zircon ErVO4: theory against experiment

Highest zone-center phonon (calculated without LO-TO splitting): calculated: HSE06 946 cm⁻¹; r²SCAN 924 cm⁻¹ | experiment: 890 cm⁻¹ (Raman)
Lattice constant a: calculated: HSE06 7.066 Å; PBE0 7.065 Å; vdW-DF-cx 7.065 Å; MS2 7.052 Å; r²SCAN 7.059 Å; BLYP 7.194 Å; PBEsol 7.049 Å; PBE 7.134 Å; LDA 6.974 Å; vdW-DF2 7.212 Å; SCAN 7.03 Å; RPBE 7.211 Å; AM05 7.069 Å; optB86b-vdW 7.079 Å | experiment: 7.096 Å (powder)
Lattice constant c: calculated: PBEsol 6.194 Å; HSE06 6.219 Å; r2SCANh 6.218 Å; revPBE+D3 6.265 Å; BEEF-vdW 6.307 Å; PBE 6.272 Å; optB86b-vdW 6.245 Å; r²SCAN 6.233 Å; LDA 6.136 Å; PBE+D3 6.249 Å; PBE0 6.219 Å; r2SCAN+rVV10 6.221 Å; HSEsol 6.169 Å; HSE06+D3 6.188 Å | experiment: 6.272 Å (diffraction); 6.305 Å (zircon); 6.279 Å (zircon); 6.271 Å (single crystal, single-crystal X-ray diffraction)
C66: calculated: revPBE+D3 18.8 GPa; SCAN 20.7 GPa; r2SCAN+D3 20.4 GPa; revPBE 21.2 GPa; HSE06 21.7 GPa; rev-vdW-DF2 19.6 GPa; r²SCAN 21 GPa; BEEF-vdW 22 GPa; PBE 20.7 GPa; PBE0 21.6 GPa; MS2 20.9 GPa; PBEsol 19.7 GPa; BLYP 22.3 GPa; LDA 19.4 GPa | experiment: 17.7 GPa (Brillouin scattering)
Bulk modulus: calculated: optB86b-vdW 144 GPa; SCAN 155 GPa; r2SCANh 153 GPa; r²SCAN 150 GPa; HSEsol 157 GPa; PBEsol 147 GPa; revPBE 123 GPa; RPBE 120 GPa; r2SCAN+D3 154 GPa; PBE0 146 GPa; vdW-DF-cx 145 GPa; LDA 162 GPa; PBEsol, Reuss's bound at 300 K, on the crystal relaxed again in that 141 GPa; PBE 133 GPa | experiment: 134 GPa (single crystal, single-crystal XRD in helium); 136 GPa (from Brillouin-scattering elastic constants)